| formula | space group | system | theory | volume [Å3/atom] | measured |
|---|---|---|---|---|---|
| YHBr₂ | P6₃/mmc | -2.4% biaxial strain in the (0001) plane | LDA | 20 | - |
| GaSe | Fm3̄m | - | LDA | 19 | GaSe (P63/mmc): volume = 24.24 Å³/atom (diffraction) |
| YZr₂Pt₂Rh | I4mm | - | PET-MAD-S 1.6 (machine-learned potential) | 19 | - |
| WVSiGe₃ | Amm2 | - | PBEsol | 14 | - |